PW91 run on Li2AgCl3 (Immm), +1.6% biaxial strain in the (100) plane finished: computed band-gap energy = 2.6 eV
PBE+rVV10L run on La1 Os3 Sn2 (P6/mmm, No. 191) finished: computed band-gap energy = 0.0 eV
DFT-r2SCAN run on Cs2RbBiF6 (Fm-3m) finished: computed band-gap energy = 5.3 eV
DFT-r2SCAN run on cubic perovskite PbTiO3 finished: computed band-gap energy = 2.0 eV
TPSS run on Cu1 Sn2 (I4/mmm, No. 139) finished: computed band-gap energy = 0.0 eV
PBE0@PBE run on SnCdS2 (P-6m2), on the lattice of SnHgS2 finished: computed band-gap energy = 1.5 eV
r2SCANh+SOC run on thorianite (ThO2), under biaxial strain of +2% in the (001) plane, other dimensions fixed finished: computed band-gap energy = 5.7 eV [expt.: unstrained ThO2 (Fm-3m): band gap = 5.5 eV (approximate)]
rSCAN run on Cd1 O1, 2D sheet (remark: doubtful) finished: computed band-gap energy = 0.3 eV
DFT-r2SCAN run on Al2 C3 Ta5 (R-3m, No. 166), under 16 GPa finished: computed band-gap energy = 0.0 eV
DFT-PBEsol run on ordered In0.5Al0.5As (P3m1, No. 156), uniaxial strain ∥ [0001]: +1.2% finished: computed band-gap energy = 0.3 eV
DFT-PBE run on ordered Mg0.5Zn0.5F2 (P-421m, No. 113), under biaxial strain of +3% in the (001) plane, other dimensions fixed finished: computed band-gap energy = 4.5 eV
DFT-PBEsol run on InNbO4 (P-4m2), at 2 GPa finished: computed band-gap energy = 2.0 eV
DFT-HSE06 run on Sb2 Se1 Te2, 2D sheet, ε_biax = +3% in plane finished: computed band-gap energy = 0.9 eV
DFT-r2SCAN run on Al1 In4 N1 P4 (R3m, No. 160), using the Ga4AlNP4 cell parameters (remark: doubtful: the gap is so narrow that the bands may be crossed or inverted) finished: computed band-gap energy = 0.1 eV
PBE0@PBE run on S2 W1, 2D sheet finished: computed band-gap energy = 3.0 eV
DFT-PBE run on Cd2 Mg1 O3 (Imm2, No. 44) finished: computed band-gap energy = 0.5 eV
DFT-r2SCAN run on Br1 Pb2 Sb1 (P3m1, No. 156) finished: computed band-gap energy = 0.5 eV
DFT (LDA) run on Ca1 Mg2 Sb2 (P-3m1, No. 164) finished: computed band-gap energy = 0.8 eV
BLYP run on CdZn3O4 (Pm) finished: computed band-gap energy = 0.4 eV [expt.: CdZn3O4 (alloy, P63mc): band gap = 2.46 eV (film, near-band-edge luminescence)]
DFT-PBEsol run on perovskite-type RbTaO3 finished: computed band-gap energy = 1.9 eV
DFT-PBE run on Al2 Ba1 O6 Zr1 (I-42m, No. 121) finished: computed band-gap energy = 3.0 eV
DFT-HSE06 run on Co1 H5 Li1 Sc1 (P4/nmm, No. 129), biaxially strained by +3% in the (001) plane (remark: doubtful: the step to a band edge, which was taken from another method's bands, may not hold here) finished: computed band-gap energy = 1.2 eV
DFT-r2SCAN run on Ir1 Mo3 O8 (R-3, No. 148), biaxially strained by -1.6% in the (0001) plane finished: computed band-gap energy = 0.0 eV
mBJ run on In2 N3 Y1 (C2/c, No. 15) finished: computed band-gap energy = 1.9 eV
DFT-PBE run on GeSe, sheet, +1.5% biaxial strain in its plane finished: computed band-gap energy = 1.2 eV
HSE03 run on In1 O3 Sc1 (R3c, No. 161), using the ScBiO3 cell parameters finished: computed band-gap energy = 3.3 eV
LAK run on C5 Cr2 Ta2 Ti1 (I4/mmm, No. 139) finished: computed band-gap energy = 0.0 eV
HSEsol run on wolframite-type ScNbO4 (P2/c, No. 13), biaxially strained by -2% in the (001) plane finished: computed band-gap energy = 5.0 eV [expt.: ScNbO4 (P2/c): optical gap = 4.8 eV (from a fit with excitons, not a Tauc plot, at room temperature, by diffuse reflectance, on a powder)]
DFT-PBEsol run on B1 ZrN, ε = +2% along [110], all other strain components zero finished: computed band-gap energy = 0.0 eV [expt.: unstrained ZrN (NaCl type, Fm-3m): band gap = 0 eV (a metal, no gap)]
DFT-PBE run on CoPt2NiAl4 (Amm2) finished: computed band-gap energy = 0.0 eV
GW (G₀W₀@PBE) run on ordered GaTe0.5Se0.5 (P-3m1, No. 164) finished: computed band-gap energy = 1.0 eV [expt.: GaTe0.5Se0.5 (alloy, monoclinic, C2/m): band gap = 1.8 eV (nanostructure, photoluminescence)]
GW (G₀W₀@PBE) run on ordered TiPtGe0.5Si0.5 (P-4m2, No. 115) finished: computed band-gap energy = 1.3 eV